Calculated properties

formula & space group & system & method & remark & result & lab value \\
\hline
α-alane (AlH$_3$) & - & at 5 GPa & GGA-PBEsol & - & orientationally averaged effective hole mass (harmonic average) 0.915 mₑ; G$_{VRH}$ 58.04 GPa; Young's modulus E in the Hill approximation 132.5 GPa; elastic stiffness constant C$_{11}$ 126.8 GPa; elastic stiffness constant C$_{12}$ 9.13 GPa & - \\
InTi$_2$C & P6$_3$/mmc, No. 194 & +2% biaxial strain in the (0001) plane, other dimensions held & PET-OMat-S (machine-learned potential) & - & energy difference ΔE with respect to the unstrained lattice 12.05 meV/atom; average in-plane stress (σ$_{xx}$ + σ$_{yy}$)/2 (tensile > 0) 6.083 GPa & - \\
hexagonal close-packed Sn & - & - & r2SCAN meta-GGA & - & ρ 7.288 g cm⁻³; mean nearest-neighbor separation 3.334 Å; a-axis lattice constant 3.406 Å; cell parameter along the c axis 5.386 Å; d$_{min}$(Sn–any atom) 3.334 Å & Sn (white tin (β, body-centred tetragonal), I41/amd): density = 7.3 g/cm³ \\
NbTi$_3$N$_4$ & Pm-3m, No. 221 & - & DFT-LDA & - & density of states within about 0.2 eV of the Fermi energy 0.422 states/eV per atom & - \\
HfTa$_3$C$_4$ & P4/mmm, No. 123 & - & PET-OMat-S (machine-learned potential) & - & elastic stiffness constant C$_{44}$ 153.9 GPa; VRH Poisson's ratio 0.235; polycrystalline longitudinal sound velocity 6.235 km s⁻¹; transverse wave speed c$_T$ in a polycrystalline solid 3.671 km s⁻¹; elastic-constant Debye temperature T$_D$ 536.5 K & - \\
zinc-blende SnC & - & - & GGA-PBEsol & - & compression modulus 135 GPa & - \\
cubic diamond (C) & - & -0.8% uniaxial strain along [001] & PBE+D2 & - & volume per atom 5.6 Å³/atom & unstrained C (Fd-3m): volume = 5.67 Å³/atom (293 K, diffraction) \\
AlGaPSb & Pmm2, No. 25 & -2.4% uniaxial strain along [010] & PET-OMat-S (machine-learned potential) & - & energy difference ΔE with respect to the unstrained lattice 4.701 meV/atom; axial stress under uniaxial loading (tensile positive) -2.450 GPa & - \\
Ag2CuRu & P3m1 & - & GGA-PBEsol & - & volume per atom 14.5 Å³/atom & - \\
rock-salt ScSb & Fm-3m, No. 225 & at 1.5 GPa & GGA-PBEsol & - & density of states within about 0.2 eV of the Fermi energy 0.184 states/eV per atom; Fermi-surface average of v$_F$ 6.980 10⁵ m/s; orientationally averaged unscreened plasma frequency 3.132 eV; direction-averaged ρλ 35.89 10⁻¹⁶ Ω m² & - \\
ordered Hf$_{0.75}$Ti$_{0.25}$N & P-6m2, No. 187 & - & GGA-PBEsol & - & electron-phonon resistivity at 300 K 18.3 micro-ohm cm & - \\
Rh$_2$CaP$_2$ & I4/mmm, No. 139 & - & PET-OMAD-S (machine-learned potential) & - & elastic stiffness constant C$_{44}$ 81.12 GPa; VRH Poisson's ratio 0.270; polycrystalline longitudinal sound velocity 6.006 km s⁻¹; transverse wave speed c$_T$ in a polycrystalline solid 3.372 km s⁻¹; elastic-constant Debye temperature T$_D$ 450.4 K & - \\
MgCN$_2$ & R-3m, No. 166 & - & GW (G0W0@PBE) & - & calculated band-gap energy 6.19 eV & - \\
Mo & - & at 5 GPa & r2SCAN meta-GGA & - & electron-phonon resistivity at 300 K 5.0 micro-ohm cm & Mo (Im-3m) at ambient pressure: resistivity = 5 μΩ cm (bulk) \\
K$_4$H$_3$I & Pm-3m, No. 221 & - & PET-OMAD-S (machine-learned potential) & - & volume per atom 31.8 Å³/atom & - \\
KRbTe & F-43m, No. 216 & - & GGA-PBE & - & calculated band-gap energy 2.01 eV & - \\
B$_2$NP & P-4m2, No. 115 & +3% uniaxial strain along [001] & optB88-vdW & - & energy difference ΔE with respect to the unstrained lattice 11.05 meV/atom; axial stress under uniaxial loading (tensile positive) 13.28 GPa & - \\
Al$_2$TiTa & P4/mmm, No. 123 & 1 + 1 superlattice & PET-OMat-S (machine-learned potential) & - & volume per atom 16.5 Å³/atom & - \\
In$_3$Lu & Pm-3m, No. 221 & - & PW91 & doubtful & Fermi-surface average of v$_F$ 7.699 10⁵ m/s & - \\
In$_3$Ag$_2$ & P-3m1, No. 164 & on the lattice of Pd2In3 & GGA-PBEsol & - & mean nearest-neighbor separation 2.705 Å; ⟨d⟩ from the Ag site to its 11 NNs 2.880 Å & - \\
CsCl-type AlRu & - & -2.25% biaxial strain in the (111) plane, other dimensions held & PET-OMat-S (machine-learned potential) & - & energy difference ΔE with respect to the unstrained lattice 21.44 meV/atom; average in-plane stress (σ$_{xx}$ + σ$_{yy}$)/2 (tensile > 0) -11.93 GPa & - \\
TaInSr$_2$O$_6$ & I4/m, No. 87 & on the lattice of Sr2GaTaO6 & HSE06@PBE & - & calculated band-gap energy 6.60 eV & unstrained TaInSr2O6 (P21/c): band gap = 3.84 eV (powder, diffuse reflectance) \\
NbMo & P4/mmm & 3 + 3 superlattice & GGA-PBEsol & - & compression modulus 229 GPa & - \\
2H-SiC & P63mc & -1% biaxial strain in the (10-10) plane & GGA-PBEsol & - & calculated band-gap energy 2.08 eV & unstrained SiC (2H, P63mc): band gap = 3.2 eV \\